Calculated properties

We ran PET-MAD-S 1.6 (machine-learned potential) on fluorite-type cobalt disilicide (ε_biax = -2.25% in the (110) plane) and found that its lowest zone-center optical phonon frequency (negative if imaginary) is 307.4 cm^-1.

We ran GGA-PBEsol on Cr3FeO6 (space group R3, no. 146) and found that its largest on-site spin moment is 3.993 μ_B.

We ran GGA-PBEsol on BaSc2ZrO6 (space group P2_1/c, no. 14) and found that its mass density is 4.544 g/cm³, its mean nearest-neighbor separation is 2.043 Å, its a-axis length is 10.69 Å, its lattice parameter b is 5.213 Å, its c-axis lattice parameter is 5.465 Å and its β (conventional cell) is 95.86 degrees.

When Ir3In (space group Pm-3m, no. 221) is calculated with r²SCAN (remark: without LO-TO splitting), the maximum zone-center phonon frequency (no LO-TO splitting) is 202 cm^-1.

We ran PET-OMat-S (machine-learned potential) on AsBi3 (space group Cm, no. 8) (remark: doubtful: it includes the strain energy of another functional's geometry) and found that its heat of formation is 0.09 eV per atom.

We ran GGA-PBE on kesterite Cu2HgSnSe4 (ε_biax = +2% in the (001) plane) and found that its volume is 26.0 A^3/atom. In experiments on unstrained Cu2HgSnSe4 (I-42m), the volume is 24.25 Å³/atom (diffraction).

When zinc-blende Si0.5Ge0.5 (space group F-43m, no. 216) is calculated with PW91, the volume is 21.9 A^3/atom.

We ran GGA-PBEsol on Y4GaSb (space group R-3m, no. 166) and found that its mass density is 5.291 g/cm³, its mean nearest-neighbor separation is 2.961 Å, its a-axis length is 4.982 Å, its c-axis lattice parameter is 23.97 Å and its mean first-shell distance at the Y site is 3.206 Å.

We ran GFN1-xTB (tight binding) on willemite-II silicon nitride ([001] axis strained uniaxially by +1%) and found that its volume is 10.5 A^3/atom. When unstrained Si3N4 (P63/m) is measured, the volume is 10.40 Å³/atom (295 K, diffraction).

When ordered Na0.5Li0.5CuO2 (space group P-1, no. 2) is calculated with GGA-PBE, the conduction-band effective mass is 0.81 mₑ.

We ran PBE+D3(BJ) on HfMoSe4 (space group P-3m1, no. 164) (ε_biax = +0.75% in the (0001) plane) and found that its volume is 22.1 A^3/atom.

When pyrochlore In2Mn2O7 is calculated with r²SCAN, the magnetization M is 0.55 Bohr magnetons per atom.

We ran PET-OMat-S (machine-learned potential) on ordered Hf0.25Ti0.5Zr0.25N (space group P2/m, no. 10) (remark: without LO-TO splitting) and found that its maximum zone-center phonon frequency (no LO-TO splitting) is 545 cm^-1.

When HgZnS2 (space group P3m1) (+1% biaxial strain in the (10-10) plane, other dimensions held) is calculated with Stillinger-Weber (force field), the lowest zone-center optical phonon frequency (negative if imaginary) is 66.83 cm^-1.

When a freestanding sheet of ordered In0.5Ga0.5Se (ε_biax = +2% in plane) is calculated with BLYP, the valence band maximum below the vacuum level is 5.55 eV.

We ran HSE06 on Zr4N4SO (space group Cm, no. 8) (fixed Ti4N4SO cell) (remark: doubtful: a control may not isolate what it is meant to, or may not be quite as described) and found that its theoretical direct gap Eg,dir is 3.667 eV.